- ordered In$_{0.5}$Ga$_{0.5}$Se in R3m, #160, two-dimensional (2D) nanosheet, 1 layer: PBE0@PBE calculated band gap 3.02 eV
- ordered Ta$_{0.25}$Nb$_{0.75}$ (110) in Fm$\bar{3}$m, #225, 9.4 Å film: GGA-PBEsol calculated band gap 0.00 eV
- Sn4Se3S5 in Cm, sheet, 2 layers: DFT-LDA calculated band gap 0.81 eV [lab value: bulk SnS1.25Se0.75 (alloy, P-3m1): optical gap 1.71 eV (300 K, piezoreflectance)]
- ordered WS$_{1.5}$Te$_{0.5}$ in Pmn2$_{1}$, #31, two-dimensional (2D) nanosheet, 2 layers: PBE0@PBE calculated band gap 1.84 eV
- WSSe in P$\bar{3}$m1, #164: DFT-LDA calculated band gap 0.77 eV [lab value: WSSe (P3m1): optical gap 1.84 eV (film, 1 layer, photoluminescence band centre)]
- GaAlAsSb in P3m1: HSE06@PBE calculated band gap 0.87 eV
- WNbSi$_{4}$, (001) thin film, about 12 Å thick, with Al for the outermost Si: GGA-PBEsol calculated band gap 0.00 eV
- aluminum phosphate in I$\bar{4}$, #82: GGA-PBE calculated band gap 5.73 eV [lab value: AlPO4 (phase not stated): optical gap 8.1 eV]
- Hg$_{2}$ZnTe$_{3}$ (010) in Imm2, #44, 20.0 Å film: r²SCAN calculated band gap 0.67 eV
- AlVSe$_{2}$Te$_{2}$ in Pm, #6, two-dimensional (2D) nanosheet, 1 layer: PBE+D3(BJ) calculated band gap 0.00 eV
- zinc oxide (100) in P4$_{2}$/mnm, #136, 8.3 Å film: WC calculated band gap 1.15 eV [lab value: bulk ZnO (phase not stated): band gap 3.2 eV (probably optical gap)]
- ordered In$_{0.5}$Ga$_{0.5}$P$_{0.5}$As$_{0.5}$ (11$\bar{2}$0) in P3m1, #156, 8.3 Å film: GGA-PBE calculated band gap 1.37 eV
- TaW$_{2}$Ru$_{9}$ in P$\bar{3}$m1, #164: GGA-PBE calculated band gap 0.00 eV
- SrBaH4 in P4/mmm, (101) surface, 14.1 Å film: HSEsol calculated band gap 1.93 eV
- InGaTe5 in I-4: GGA-PBEsol calculated band gap 0.78 eV
- ZrO2 in P42/nmc, (100) surface, 9.0 Å film: HSE06@PBE calculated band gap 4.90 eV [lab value: bulk ZrO2 (tetragonal, P42/nmc): band gap 5.8 eV]
- PbCdTe$_{2}$ (11$\bar{2}$0) in R$\bar{3}$m, #166, 6.7 Å film: GGA-PBE (remark: doubtful: the gap is so narrow that the bands may be crossed or inverted) calculated band gap 0.11 eV
- indium (100) in I4/mmm, #139, 8.4 Å film: WC calculated band gap 0.00 eV [lab value: bulk In (I4/mmm): band gap 0 eV (a metal, no gap)]
- HfSnO$_{4}$ (001) in P2$_{1}$/c, #14, 8.0 Å film: PBE0@PBE calculated band gap 4.86 eV
- cesium magnesium chloride in P6$_{3}$/mmc, #194: PBE0@PBE calculated band gap 7.53 eV [lab value: band gap 8.5 eV]
- HfZrCN (110) in P4/mmm, #123, 9.2 Å film: GGA-PBE calculated band gap 0.00 eV
- ordered Mg$_{0.5}$Zn$_{0.5}$F$_{2}$ (100) in Cmmm, #65, 16.8 Å film: PBE0@PBE calculated band gap 7.39 eV
- HfSe2 in P21/c, (001) surface, 13.2 Å film: r²SCAN calculated band gap 1.30 eV [lab value: bulk HfSe2 (CdI2 type, P-3m1): band gap 1.13 eV (indirect, optical absorption)]
- vanadium monoboride, (001) thin film, about 9 Å thick, with Ni for the outermost V: GGA-PBEsol calculated band gap 0.00 eV